Simulation summary

crystal & symmetry & system & theory & average volume per atom [Å³/atom] & measured \\
\hline
β-acetonitrile (C$_{2}$H$_{3}$N) & Cmc2$_{1}$ & at 2 GPa & HSE06+D3 & 8.8 & C2H3N (Cmc21) at ambient pressure: volume = 10.74 Å³/atom (206 K, diffraction) \\
Hf4Fe3Pt & P4/mmm & - & DFT (PBEsol) & 15.6 & - \\
BaGaGeF & P4/nmm & - & PET-MAD-S 1.6 (machine-learned potential) & 22.3 & - \\
MoIrCo$_{3}$Ni$_{3}$ & P$\bar{4}$m2 & - & MACE-MPA-0 (machine-learned potential) & 11.8 & - \\
Cs$_{2}$K$_{4}$I$_{5}$Br & Amm2 & - & HISS+SOC & 49.1 & - \\
orthorhombic CaVO$_{3}$ & Pnma & - & hybrid DFT (HSE06) & 10.5 & - \\
COS & R3m & - & PET-OMat-S+D3(BJ) (machine-learned potential) & 21.3 & - \\
PtCoNi2Si8 & R-3m & at 6 GPa & hybrid DFT (HSE06) & 13.0 & - \\
CsTcCl$_{6}$ & R$\bar{3}$m & - & PET-MAD-S 1.6 (machine-learned potential) & 29.5 & - \\
LaCoNiGa$_{5}$ & C2 & - & DFT (r2SCAN) & 16.8 & - \\
C12H20CoN2O12 & C2/m & at 2 GPa & rVV10 & 8.5 & C12H20CoN2O12 (C2/m) at ambient pressure: volume = 9.18 Å³/atom (293 K, diffraction) \\
MgZn$_{2}$HgSe$_{4}$ & Fmm2 & - & PET-OMAD-S (machine-learned potential) & 24.8 & - \\
MgLu$_{2}$SiSe$_{6}$ & R$\bar{3}$ & - & DFT (r2SCAN) & 24.0 & - \\
Ba2LaRuO6 & R-3 & -0.8% uniaxial strain along [1-100] & SevenNet-l3i5 (machine-learned potential) & 16.1 & unstrained Ba2LaRuO6 (P-1): volume = 15.59 Å³/atom (diffraction) \\
CuGaTe2 & I4/mcm & - & vdW-DF-cx & 23.2 & - \\
Ni6AlGaSi4 & P6/mmm & - & PET-OMat-S (machine-learned potential) & 13.2 & - \\
pyrite-type PtO$_{2}$ & - & - & MS2 & 9.9 & - \\
HgZnSeTe & P3m1 & - & SOGGA & 28.1 & - \\
tetragonal InTe & I4/mcm & - & DFT-LDA & 29.1 & InTe (Fm-3m): volume = 29.22 Å³/atom (diffraction) \\
Ba$_{2}$HfSe$_{4}$ & I4/mmm & - & PET-MAD-S 1.6 (machine-learned potential) & 31.1 & - \\
Cs$_{2}$CrV$_{2}$O$_{8}$ & Pba2 & - & PBE+U & 19.6 & - \\
C$_{22}$H$_{14}$ & P$\bar{1}$ & - & r²SCAN+D4 & 9.1 & volume = 9.68 Å³/atom (293 K, diffraction) \\
AuIn & Pnma & - & MACE-MPA-0 (machine-learned potential) & 22.2 & - \\
Pb$_{2}$BO$_{3}$Br & P321 & - & LAK & 21.5 & - \\